First-principles data

With DFT (r2SCAN), we obtain for La2NiVO6 in P21/c a maximum site-projected spin moment of 1.650 μB.
Calculations on La2RuMnO6 in Fm-3m, no. 225 with HSE03 yield a maximum site-projected spin moment of 2.424 μB.
Measurements on LiFePO4 (Pnma) find an ordered moment of 3.93 μB (olivine, single crystal, for Fe, 10 K, single-crystal neutron diffraction). Calculations on alpha-LFP with BLYP (remark: not the ground state) yield a maximum site-projected spin moment of 3.607 μB.
With DFT (PBE), we obtain for V3Ni3As2 in C2, no. 5 a maximum site-projected spin moment of 0.000 μB.
Calculations on Cs4MnAs2Cl12 in R-3m (-0.75% uniaxial strain along [1-100]) with DFT (PBE) yield a maximum site-projected spin moment of 4.653 μB.
Calculations on Na4V7NiO16 in Pm, no. 6 with PBE+U yield a maximum site-projected spin moment of 1.880 μB.
Calculations on MgCoGeO4 in Imma, no. 74 (+0.5% biaxial strain in the (010) plane) with DFT (PBEsol) yield a maximum site-projected spin moment of 2.311 μB, an E_strain of 0.449 meV/atom and a mean in-plane normal stress in the tension-positive convention of 1.450 GPa.
Calculations on an atomically thin sheet of CoMoS2Se2 (-1.5% uniaxial strain in its plane, at right angles to a shortest lattice vector) with hybrid DFT (HSE06) yield a maximum site-projected spin moment of 1.750 μB.
With DFT (r2SCAN), we obtain for Pd3In2MnO8 in P-1, no. 2 a maximum site-projected spin moment of 3.810 μB.
With HSEsol, we obtain for FeNiH4 in Cmmm, no. 65 a maximum site-projected spin moment of 2.508 μB.
Calculations on MnN2O6 in Pa-3 with DFT (PBEsol) yield a maximum site-projected spin moment of 4.170 μB.
With DFT (PBE), we obtain for TiNiSi3 in Cmmm a maximum site-projected spin moment of 0.000 μB.